{"formula": "orthorhombic CoSO4", "sg": "Cmcm", "case": "under biaxial strain of +2.4% in the (100) plane, other dimensions fixed", "xc": "DFT-r2SCAN", "net spin moment [Bohr magnetons per atom]": 0.50}
{"formula": "MnS", "sg": "Fm-3m", "case": "at 2 GPa", "xc": "DFT-PBE", "net spin moment [Bohr magnetons per atom]": 2.20}
{"formula": "Co2TlS2", "sg": "I4/mmm", "xc": "DFT-PBEsol", "net spin moment [Bohr magnetons per atom]": 0.34, "measured": "net moment 0.328 μB/atom (from the saturation magnetisation)"}
{"formula": "monoclinic WV3O8", "sg": "C2/m", "xc": "DFT-r2SCAN", "net spin moment [Bohr magnetons per atom]": 0.42}
{"formula": "brunogeierite (Fe2GeO4)", "xc": "DFT-PBEsol", "net spin moment [Bohr magnetons per atom]": 1.14}
{"formula": "MnFeCo2", "sg": "P4mm", "case": "-0.5% uniaxial strain along [100]", "xc": "DFT-r2SCAN", "net spin moment [Bohr magnetons per atom]": 2.25}
{"formula": "tetragonal Fe2Pt3Ni3", "sg": "P-4m2", "case": "(001) plane strained biaxially by -3%", "xc": "DFT-r2SCAN", "net spin moment [Bohr magnetons per atom]": 1.25}
{"formula": "cubic Mn3GaN", "sg": "Pm-3m", "case": "(001) plane strained biaxially by +0.8%", "xc": "DFT-PBEsol", "net spin moment [Bohr magnetons per atom]": 0.58}
{"formula": "rhombohedral Mn3FeSi4", "sg": "R3", "case": "applied [1-100]–[0001] shear of +1.5%", "xc": "DFT-PBEsol", "net spin moment [Bohr magnetons per atom]": 0.33}
{"formula": "orthorhombic V3WS8", "sg": "Imm2", "xc": "PBE+D3(BJ)", "net spin moment [Bohr magnetons per atom]": 0.14}
{"formula": "rhombohedral CePrH4", "sg": "R-3m", "xc": "DFT-PBEsol", "net spin moment [Bohr magnetons per atom]": 0.52}
{"formula": "monoclinic BaCoMn2O6", "sg": "C2/m", "xc": "PBE+U", "net spin moment [Bohr magnetons per atom]": 0.90}
{"formula": "tetragonal Fe2Co6NiSi3", "sg": "I4/mmm", "case": "+2% strain applied along the [100] axis", "xc": "vdW-DF-cx", "net spin moment [Bohr magnetons per atom]": 0.99}
{"formula": "fcc Co", "xc": "DFT-PBEsol", "net spin moment [Bohr magnetons per atom]": 1.61, "measured": "saturation moment per atom 1.8 μB (fcc)"}
{"formula": "tetragonal MnCoNi6", "sg": "P4/mmm", "xc": "SCAN", "net spin moment [Bohr magnetons per atom]": 1.24}
{"formula": "Co2Ir2NiCu3", "sg": "P1", "case": "+1.6% biaxial strain in the (001) plane, other dimensions held", "xc": "DFT-PBE", "net spin moment [Bohr magnetons per atom]": 0.57}
{"formula": "tetragonal YNi4As2", "sg": "P42/mnm", "xc": "DFT-PBE", "net spin moment [Bohr magnetons per atom]": 0.00}
{"formula": "monoclinic NaMnO2", "sg": "P2/c", "case": "(010) plane strained biaxially by -1.6%", "xc": "DFT-PBEsol", "net spin moment [Bohr magnetons per atom]": 0.00}
{"formula": "trigonal MnZnOS", "sg": "P3m1", "case": "-0.75% strain applied along the [0001] axis", "xc": "DFT-PBE", "net spin moment [Bohr magnetons per atom]": 1.25}
{"formula": "rhombohedral MnZnO3", "sg": "R32", "case": "under biaxial strain of +3% in the (0001) plane, other dimensions fixed", "xc": "DFT-r2SCAN", "net spin moment [Bohr magnetons per atom]": 0.00}
{"formula": "tetragonal MnFe2Ni3", "sg": "P4/mmm", "case": "(001) plane strained biaxially by +1%", "xc": "DFT-PBE", "net spin moment [Bohr magnetons per atom]": 1.70}
{"formula": "SrFe2TiO6", "sg": "R3", "xc": "PBE+U", "net spin moment [Bohr magnetons per atom]": 0.00}
{"formula": "orthorhombic Fe2CoPt", "sg": "Cmcm", "xc": "WC", "net spin moment [Bohr magnetons per atom]": 1.84}
{"formula": "CsLuMn2O6", "sg": "P-6m2", "case": "at 3 GPa", "xc": "DFT-PBE", "net spin moment [Bohr magnetons per atom]": 0.58}
{"formula": "trigonal WVS2Se2", "sg": "P3m1", "case": "(0001) plane strained biaxially by +1%", "xc": "SCAN", "net spin moment [Bohr magnetons per atom]": 0.15}
{"formula": "MgAgAs-type ErNiSb", "xc": "DFT-PBEsol", "net spin moment [Bohr magnetons per atom]": 0.94}
{"formula": "trigonal VSn2S5Se", "sg": "P3m1", "xc": "DFT (LDA)", "net spin moment [Bohr magnetons per atom]": 0.11}
{"formula": "Co2NiAg", "sg": "Pmm2", "xc": "optB88-vdW", "net spin moment [Bohr magnetons per atom]": 0.95}
{"formula": "SrNi3Pb4O12", "sg": "R3", "xc": "DFT-r2SCAN", "net spin moment [Bohr magnetons per atom]": 0.30}
{"formula": "orthorhombic FeNO4", "sg": "Cmcm", "xc": "DFT-r2SCAN", "net spin moment [Bohr magnetons per atom]": 0.00}
{"formula": "cubic Ce3In", "sg": "Pm-3m", "case": "(110) plane strained biaxially by +0.75%", "xc": "DFT-PBEsol", "net spin moment [Bohr magnetons per atom]": 0.55}
{"formula": "monoclinic CdMnSe2", "sg": "Cm", "case": "(010) plane strained biaxially by +1.6%", "xc": "PBEsol0", "net spin moment [Bohr magnetons per atom]": 0.00}